| formula | symmetry | case | functional | remark | result | measured |
|---|---|---|---|---|---|---|
| ilmenite-type CuVO$_{3}$ | R$\bar{3}$ | under uniaxial strain of +4.5% in the [0001] direction, other dimensions fixed | r2SCANh | - | computed minimum direct band gap 1.378 eV | - |
| Ba$_{2}$BiNbO$_{6}$ (barium bismuth niobium oxide) | C2/m | - | DFT-r2SCAN | doubtful: it includes the strain energy of another functional's geometry | formation enthalpy -2.68 eV atom⁻¹ | - |
| Mn-Pd-Ga compound MnPd$_{2}$Ga | Fm$\bar{3}$m | - | DFT-PBEsol | - | magnetization M 1.00 Bohr magnetons per atom | - |
| Mg-Au compound Mg$_{5}$Au$_{3}$ | Cmmm | - | LAK | - | N(E) within ~0.2 eV of E$_{F}$ 0.265 states/eV per atom | - |
| LaDyCu$_{2}$Si$_{2}$ (lanthanum dysprosium copper silicide) | P$\bar{3}$m1 | - | r2SCAN+SOC | - | magnetization M 0.79 Bohr magnetons per atom | - |
| C$_{2}$H$_{6}$Zn | P2$_{1}$/c | at p = 4 GPa | DD-r2SCANH | - | computed minimum direct band gap 6.979 eV | - |
| PbHg$_{3}$STe$_{3}$ | R3m | - | DFT (LDA) | - | average volume per atom 33.6 Å³/atom | - |
| ordered Hf$_{0.5}$Ti$_{0.5}$SSe | P2/m | keeping the HfZrS$_{2}$Se$_{2}$ lattice | HSE06+D3(BJ) | - | computed minimum direct band gap 1.123 eV | - |
| KZrS$_{2}$ (potassium zirconium sulfide) | R$\bar{3}$m | - | PBEsol+SOC | - | computed E$_{gap}$ 0.00 eV | - |
| GaNbCN | P$\bar{6}$m2 | - | vdW-DF3-opt2 | - | average volume per atom 10.7 Å³/atom | - |
| Y$_{3}$GaSe$_{2}$ (yttrium gallium selenide) | Immm | at p = 6 GPa | DFT-r2SCAN | - | maximum distance from Se to its first-shell neighbors 2.861 Å; volume change -6.876 % | - |
| tetragonal rutile tin dioxide | - | - | DFT-HSE06 | - | cell length a 4.755 Å; unit-cell parameter c 3.188 Å; theoretical density 6.942 g/cm^3; mean nearest-neighbour distance 2.059 Å; shortest bond length from Sn to its first coordination sphere 2.059 Å; maximum distance from Sn to its first-shell neighbors 2.060 Å | a = 4.737, c = 3.186 Å (tetragonal), density 6950 kg/m³ (tetragonal, 293 K) |
| Ti-Rh compound TiRh$_{3}$ | P6$_{3}$/mmc | - | DFT-r2SCAN | - | N(E) within ~0.2 eV of E$_{F}$ 0.782 states/eV per atom | - |
| BaCaZnP$_{2}$ (barium calcium zinc phosphide) | Cmc2$_{1}$ | - | DFT-PBEsol | - | electron effective mass m* 0.31 m₀ | - |
| vanadium sesquioxide | C2/m | - | DFT-PBEsol | - | computed E$_{gap}$ 0.00 eV | V2O3 (phase not stated): band gap 0.6 eV (approximate, insulating phase below about 150 K) |
| Ti-Ru compound Ti$_{5}$Ru$_{6}$ | Immm | (100) biaxial strain, ε = -2% | DFT-r2SCAN | - | computed E$_{gap}$ 0.00 eV | - |
| Sb$_{2}$Se$_{2}$Te | R$\bar{3}$m | +2% uniaxial deformation along [11$\bar{2}$0] | DFT (LDA) | - | average volume per atom 27.3 Å³/atom | unstrained Sb2Se2Te (R3m): volume 28.79 Å³/atom (diffraction) |
| Ti-Co-Al compound TiCo$_{4}$Al$_{3}$ | I4/mmm | at p = 12 GPa | MGGAC | - | magnetization M 0.16 Bohr magnetons per atom | - |
| SnGe3Se3Te | Pm | +2.4% biaxial strain in the (001) plane | GW (G0W0 from PBE) | - | computed E$_{gap}$ 1.06 eV | - |
| K4NaLiB2P4 | Cm | - | DFT-r2SCAN | - | average volume per atom 25.8 Å³/atom | - |
| ordered Ge$_{0.8}$Sn$_{0.2}$S$_{0.2}$Te$_{0.8}$ | R$\bar{3}$m | - | DFT-PBEsol | - | average volume per atom 25.2 Å³/atom | - |
| Zr-Hg-Al compound Zr$_{2}$HgAl | P4/mmm | - | DFT (LDA) | - | N(E) within ~0.2 eV of E$_{F}$ 0.688 states/eV per atom; average Fermi velocity 4.106 10⁵ m/s; Hill shear modulus 57.22 GPa; modulus of elasticity (Hill average) 149.5 GPa; single-crystal elastic constant C11 168.1 GPa; single-crystal elastic constant C12 105.3 GPa | - |
| Ti$_{3}$Pd$_{2}$PtGe$_{2}$Si | Amm2 | - | MS-B86bl | - | reflectance at 589 nm 44.61 %; index of refraction n for 589 nm light 3.502; Im(ñ) at 589 nm 2.241; index of refraction n for 193 nm light 1.707; Im(ñ) at 193 nm 2.087 | - |
| Hf-W-Pt compound Hf$_{2}$WPt | P4/mmm | - | DFT-PBEsol | - | computed E$_{gap}$ 0.00 eV | - |
| RbTlSc$_{2}$Te$_{4}$ (rubidium thallium scandium telluride) | P$\bar{6}$m2 | - | SevenNet-0 (machine-learned potential) | without LO-TO splitting | highest phonon wavenumber at q = 0 (without LO–TO splitting) 198 cm⁻¹ | - |
| Cd$_{2}$InVAs$_{4}$ (cadmium indium vanadium arsenide) | I$\bar{4}$ | - | rSCAN | - | N(E) within ~0.2 eV of E$_{F}$ 0.099 states/eV per atom | - |
| Ti-Nb-Ru-Co compound TiNbRu$_{2}$Co$_{2}$ | Imm2 | (010) biaxial strain, ε = +2.25% | DFT (LDA) | - | N(E) within ~0.2 eV of E$_{F}$ 1.281 states/eV per atom | - |
| Ba$_{6}$Mo$_{3}$O$_{14}$ (barium molybdenum oxide) | P3 | - | DFT-PBEsol | - | formation enthalpy -2.58 eV atom⁻¹ | - |
| Ag2Ir5 | I4/mmm | - | DFT-PBEsol | - | N(E) within ~0.2 eV of E$_{F}$ 0.792 states/eV per atom; Hill shear modulus 127.8 GPa; modulus of elasticity (Hill average) 329.2 GPa; single-crystal elastic constant C11 530.8 GPa; single-crystal elastic constant C12 130.7 GPa; single-crystal elastic constant C13 175.4 GPa | - |
| Au-Ag-Bi compound Au$_{4}$Ag$_{2}$Bi$_{3}$ | C2/m | - | vdW-DF-cx | - | average volume per atom 21.8 Å³/atom | - |
| Cd2SnO3 | P-3m1 | - | MACE-MPA-0 (machine-learned potential) | - | formation enthalpy -1.08 eV atom⁻¹ | - |
| hexagonal lanthanum oxysulfide | - | (0001) biaxial strain, ε = +3% | DFT-PBEsol | - | average volume per atom 19.9 Å³/atom | unstrained La2O2S (P-3m1): volume 19.70 Å³/atom (diffraction) |